With optB88-vdW, we obtain for Cu6AlPb in Pmm2 an average DOS within approximately ±0.2 eV of the Fermi level of 0.294 states/eV per atom. Calculations on ordered In0.25Ga0.75Te in P3m1 with PBE+D3(BJ) yield a volume of 31.0 Å^3/atom. Calculations on Mn3Co3Sn2 in P-4m2 with PET-OMat-S (machine-learned potential) yield an isotropic shear modulus μ (Hill approximation) of 46.86 GPa, a Young's modulus E in the Hill approximation of 124.2 GPa, a C11 of 143.7 GPa, a C12 of 100.7 GPa, a C13 of 104.1 GPa and a C33 of 160.6 GPa. With PBEsol, we obtain for Ge2SiN4 in Cc (shear strain of +3.38% between the [010] and [001] directions) a computed min. direct gap of 2.604 eV. Measurements on unstrained ZnO (P63mc) find a volume of 11.90 Å³/atom (293 K, diffraction). With LDA, we obtain for ZnO in P4/mmm (-2.4% biaxial strain in the (001) plane) a volume of 12.5 Å^3/atom. Calculations on KScHf2O6 in Pmm2 (constrained to the KScTi2O6 lattice) with LAK yield a computed min. direct gap of 4.417 eV. Calculations on Ba2MnFeO6 in P4/mmm with PBEsol yield an average DOS within approximately ±0.2 eV of the Fermi level of 0.340 states/eV per atom, a spin polarization P close to the Fermi level of 49.64 % and a maximum site-projected spin moment of 2.843 μ_B. When Nd2NiO4 (low-temperature tetragonal (LTT) Ruddlesden-Popper, P42/ncm) is measured, the ordered moment is 3.2 μB (powder, for Nd, 1.5 K, earlier experiment). Calculations on Nd2NiO4 in I4/mmm with PBE (remark: not the ground state) yield a maximum site-projected spin moment of 2.970 μ_B. With PET-MAD-S 1.6 (machine-learned potential), we obtain for MgScPtSi in P6_3mc (ε = -4.5% along [1-100], all other strain components zero) an energy relative to the unstrained structure of 26.46 meV per atom and a uniaxial stress σ (positive in tension) of -11.34 GPa. With PBE, we obtain for AgCu3Ni2Sn2 in R3m (at 10 GPa) a unit cell dimension a of 4.272 Å, a cell length c of 20.99 Å, a density of 9.810 g/cm^3, an average nearest-neighbor distance ⟨dNN⟩ of 2.556 Å, a minimum distance from Sn to its nearest neighbors of 2.551 Å and a maximum distance from Sn to its first-shell neighbors of 3.147 Å. Calculations on Au3AsSe3 in R3c with SevenNet-l3i5+D3(BJ) (machine-learned potential) yield a wavenumber of the lowest-lying optical phonon at the Brillouin zone centre (negative if imaginary) of 24.22 cm⁻¹. With PET-OMAD-S (machine-learned potential), we obtain for ordered LiTa0.5Nb0.5O3 in R3 a volume of 10.5 Å^3/atom. Experimentally, Rb2HgF4 (I4/mmm) has a = 4.556 Å (single crystal, single-crystal diffraction). Calculations on Rb2HgF4 in I4/mmm with PBEsol yield a density of 5.157 g/cm^3, an average nearest-neighbor distance ⟨dNN⟩ of 2.378 Å, a unit cell dimension a of 4.601 Å, a cell length c of 13.61 Å and an average distance from the Rb site to its 9 nearest neighbors of 3.077 Å. Calculations on ordered Cd1.5Mg0.5GeO3 in P4mm with LAK (remark: doubtful) yield an average DOS within approximately ±0.4 eV of the Fermi level of 0.058 states/eV per atom. With r²SCAN, we obtain for ScGaN2 in P3m1 a hole eff. mass (directional harmonic avg.) of 2.507 m0. Calculations on In2NSb in Cm with PBEsol yield an average DOS within approximately ±0.2 eV of the Fermi level of 0.192 states/eV per atom. Calculations on NiSi in Pmmn with PBE yield an average DOS within approximately ±0.2 eV of the Fermi level of 0.292 states/eV per atom, a Fermi velocity averaged over the Fermi surface of 5.719 10⁵ m/s and an energy difference ΔE with respect to the Pnma phase of 47.33 meV per atom. In experiments on Cu2CdGeSe4 (I-42m), the band gap is 1.29 eV (α, stannite type). With PBEsol0, we obtain for tetragonal Cu2CdGeSe4 a computed min. direct gap of 1.123 eV. With HSE06, we obtain for GeHf5N8 in I-4 a computed electronic band gap of 2.54 eV. Calculations on GaBPSb in P3m1 with PET-MAD-S 1.6 (machine-learned potential) yield a volume of 19.2 Å^3/atom. With SevenNet-0 (machine-learned potential), we obtain for Si3CGe2 in P3m1 (at 4 GPa) a volume of 16.5 Å^3/atom. As measured, Mn2V2O7 (beta, monoclinic, C2/m) has a = 6.713, b = 8.725, c = 4.969 Å (diffraction, on the paper's own axes). As measured, unstrained Mn2V2O7 (thortveitite type, C2/m) has a density of 3.79 g/cm³ (pycnometry). Calculations on β-Mn2V2O7 in C2/m (-1.2% uniaxial strain along [010]) with PBE yield a unit cell dimension a of 6.429 Å, a b lattice parameter of 8.673 Å, a cell length c of 5.088 Å, a density of 3.873 g/cm^3, an average nearest-neighbor distance ⟨dNN⟩ of 1.810 Å and a minimum distance from V to its nearest neighbors of 1.740 Å. Calculations on CsFeMo2O8 in P-3m1 with WC yield a computed electronic band gap of 0.87 eV. With EAM (force field), we obtain for MgAl in Fd-3m a volume of 19.3 Å^3/atom.